First-principles data

ordered Ba0.5Ca0.5RuO3 (space group I-42m) | DFT (r2SCAN) | average DOS within approximately ±0.2 eV of the Fermi level: 0.279 states/eV per atom | spin polarization near E_F: -92.01 % | max. atomic spin moment m_s: 1.406 μB
CaSnHf2O6 (space group P4/mmm) | DFT-PBEsol (remark: without LO-TO splitting) | highest optical phonon frequency at Γ: 817 cm-1
B2NAs (space group P-6m2) | DFT (LDA) (remark: without LO-TO splitting) | highest optical phonon frequency at Γ: 1229 cm-1
ordered Ge1.5Si1.5N4 (space group P-6) | HSE06@PBE | calculated band gap: 4.48 eV
Cu5Ge2 (space group R-3m) | DFT-PBE | a-axis length: 4.126 Å | c-axis lattice parameter: 20.04 Å | D_calc: 7.804 g/cm^3 | mean nearest-neighbor separation: 2.479 Å | shortest center-to-vertex distance in the Ge coordination polyhedron: 2.451 Å | longest Ge–neighbour distance in the first coordination sphere: 2.920 Å
Sn3HfO8 (space group Cmmm), at 3 GPa | DFT (r2SCAN) | longest Hf–neighbour distance in the first coordination sphere: 2.192 Å | volumetric strain: -1.220 %
NiPtFe2 (space group Pmmm), -1.6% biaxial strain in the (010) plane | MACE-MPA-0 (machine-learned potential) | cell volume per atom: 12.7 A^3/atom
Sn5Ba (space group P6/mmm) | DFT-PBEsol | formation enthalpy: -0.36 eV/atom
AlI3, two-dimensional crystal | r2SCAN+D3(BJ) | EA: 3.60 eV
VMnCsF6 (space group Imma) | PBE+U | a-axis length: 7.617 Å | b: 7.705 Å | c-axis lattice parameter: 10.78 Å
CdCaF4 (space group P4/nmm) | PET-MAD-S 1.6+D3(BJ) (machine-learned potential) | cell volume per atom: 13.6 A^3/atom
ordered Cd0.5Zn0.5WO4 (space group P2), -3% biaxial strain in the (001) plane, other dimensions held | PBE0@PBE | calculated minimum direct energy gap: 5.413 eV
orthorhombic TiBaO3, -1.5% uniaxial strain along [001] | DFT (LDA) | cell volume per atom: 12.2 A^3/atom; vs lab value: unstrained TiBaO3 (Amm2): volume 12.87 Å³/atom (diffraction)
ScGe (space group Cmcm), -0.5% biaxial strain in the (100) plane | DFT-PBEsol | calculated band gap: 0.00 eV
ordered Ba0.5Ca0.5TiO3 (space group P4/mmm), P4/mmm order with 67% unlike pairs | PBE0 | calculated band gap: 3.95 eV
BN, two-dimensional crystal, -2.4% uniaxial strain along a shortest lattice vector | HSEsol (remark: doubtful: it includes the strain energy of another functional's geometry) | strain-induced change in total energy: 4.099 meV per atom
MgIr2Al (space group Fm-3m) | DFT-PBEsol (remark: without LO-TO splitting) | highest optical phonon frequency at Γ: 368 cm-1
TiBiO3 (space group Pm-3m) | DFT-PBE | average DOS within approximately ±0.2 eV of the Fermi level: 0.475 states/eV per atom
FeMnTe2, two-dimensional crystal, +1% uniaxial strain in its plane, at right angles to a shortest lattice vector | DFT-PBE | magnetic moment: 0.94 μB/atom
ordered NaMnP0.25As0.75 (space group P4mm) | DFT (r2SCAN) | magnetic moment: 0.00 μB/atom
NbTiO4 (space group I-4m2) | CHGNet 0.3.0 (machine-learned potential) | cell volume per atom: 12.6 A^3/atom
Ti2P4S (space group P-6m2) | LAK (remark: doubtful: it includes the strain energy of another functional's geometry) | formation enthalpy: -0.11 eV/atom
NiPtZr2Si4 (space group Pm) | DFT-PBE (remark: doubtful: it includes the strain energy of another functional's geometry) | formation enthalpy: -0.56 eV/atom
ScBN2 (space group R3m) | DFT-PBEsol (remark: without LO-TO splitting) | highest optical phonon frequency at Γ: 978 cm-1